First-principles data

CsPo (#194), (11-20)-oriented surface, 12.4 Å film
functional: HSE06
computed band gap: 0.0 eV

TiNb2Si6 (#21)
functional: HSE03
computed band gap: 0.0 eV

ScPdIn2 (#12)
functional: r²SCAN
computed band gap: 0.0 eV

Fe6Co, slab cut parallel to the (11-20) plane, about 10 Å thick ({321} on the underlying cubic axes), with Mn for the outermost Fe
functional: HSE06
computed band gap: 0.0 eV

Ni2Cu13 (#2), (010)-oriented surface, 10.7 Å film
functional: HISS
computed band gap: 0.0 eV

Sc4Zn (I4/mmm), (101) surface, 6.4 Å film
functional: HSE12
computed band gap: 0.0 eV

PdCoGe (#129)
functional: PBEsol
computed band gap: 0.0 eV

HgHI (#1), freestanding sheet, 2 layers
functional: PBEsol+D3(BJ)
computed band gap: 1.7 eV

Ba4Pt8As3P (#21)
functional: HSE06
computed band gap: 0.0 eV

ordered Cd0.5Zn0.5Te (#26), (110)-oriented surface, 7.7 Å film
functional: HSE12
computed band gap: 2.6 eV

Ba2Cd (#139)
functional: r²SCAN
computed band gap: 0.0 eV

ordered Ca3Ga0.5Al0.5, slab cut parallel to the (100) plane, about 13 Å thick ({110} on the underlying tetragonal axes), with Zn for the outermost Al
functional: HSE06
computed band gap: 0.0 eV

Ge5Si (#189), (10-11)-oriented surface, 8.8 Å film, hydrogen-capped
functional: r²SCAN
computed band gap: 1.6 eV

Mg5Zr4, slab cut parallel to the (101) plane, about 8 Å thick ({103} on the underlying tetragonal axes), with In for the outermost Mg
functional: rev-vdW-DF2
computed band gap: 0.0 eV

Co3Pt (#139), (100)-oriented surface, 3.6 Å film
functional: r2SCAN+SOC
computed band gap: 0.0 eV

MgBi2F12 (P-1), sheet, 1 layer
functional: HSE06+D3
computed band gap: 5.0 eV

H2HgNCl (Pmma), sheet, 2 layers
functional: rVV10
computed band gap: 1.2 eV

ordered Mg0.8Zn0.2Cu (#123), (110)-oriented surface, 6.5 Å film
functional: r²SCAN
computed band gap: 0.0 eV

Cs2LiSb (#63)
functional: r2SCANh
computed band gap: 1.7 eV

MoVS3Se (Cm), sheet, 2 layers
functional: HSE06+D3(BJ)
computed band gap: 0.0 eV

Ti6CoCu5 (#35), (010)-oriented surface, 6.5 Å film
functional: r²SCAN
computed band gap: 0.0 eV

Fe2TlS2 (#139)
functional: HSE06
computed band gap: 0.0 eV

MnFeGe (Pmmn), (010) surface, 9.4 Å film
functional: LDA
computed band gap: 0.0 eV

niobium(II) oxide (#221), (110)-oriented surface, 9.9 Å film
functional: optB88-vdW
computed band gap: 0.0 eV
lab value: bulk NbO (Pm-3m): band gap = 0 eV (a metal, no gap)